WTe₂, isolated sheet | r²SCAN | lowest optical phonon at the zone centre (negative if imaginary): 122.9 cm⁻¹
InGaAl2N4 [P-42m], -0.5% biaxial strain in the (001) plane | PBEsol | lowest optical phonon at the zone centre (negative if imaginary): 153.6 cm⁻¹ | mean electronic relative permittivity: 5.692
tetragonal SrTiO3 [I4/mcm], -2% biaxial strain in the (001) plane | PBE | lowest optical phonon at the zone centre (negative if imaginary): -176.3 cm⁻¹
GaAl₂N₃ [No. 71], (001) biaxial strain, ε = +2% | PBE | lowest optical phonon at the zone centre (negative if imaginary): 174.2 cm⁻¹ | mean electronic relative permittivity: 6.250 | long-wavelength refractive index (mean over directions): 2.500 [lab value: GaAl2N3 (alloy, P63mc): refractive index 2.176 (film, in the basal plane, prism coupling at 632.8 nm)]
Ga₂AlSb₃ [No. 119], (001) biaxial strain, ε = -1% | PBEsol | lowest optical phonon at the zone centre (negative if imaginary): 47.88 cm⁻¹
InAuO [No. 67] | PBE | lowest optical phonon at the zone centre (negative if imaginary): -27.88 cm⁻¹
Cs2ClBr [P4/mmm], +3.6% biaxial strain in the (001) plane | LDA | lowest optical phonon at the zone centre (negative if imaginary): 34.99 cm⁻¹
Pd₂AgAu [No. 225] | PBE | lowest optical phonon at the zone centre (negative if imaginary): 115.2 cm⁻¹
ordered W₀.₅Mo₀.₅S₃ [No. 99] | PET-MAD-S 1.6 (machine-learned potential) (remark: doubtful: it relaxed to a cell whose proportions differ from the given one's by over 8%) | lowest optical phonon at the zone centre (negative if imaginary): -63.35 cm⁻¹
HfTaC2 [Cm] | PET-OMAD-S (machine-learned potential) | lowest optical phonon at the zone centre (negative if imaginary): 123.0 cm⁻¹
Ti₄IrNi₃Si₄ [No. 6] | MACE-MPA-0 (machine-learned potential) | lowest optical phonon at the zone centre (negative if imaginary): 104.0 cm⁻¹
ZrZn₃ [No. 225] | r²SCAN | lowest optical phonon at the zone centre (negative if imaginary): 139.7 cm⁻¹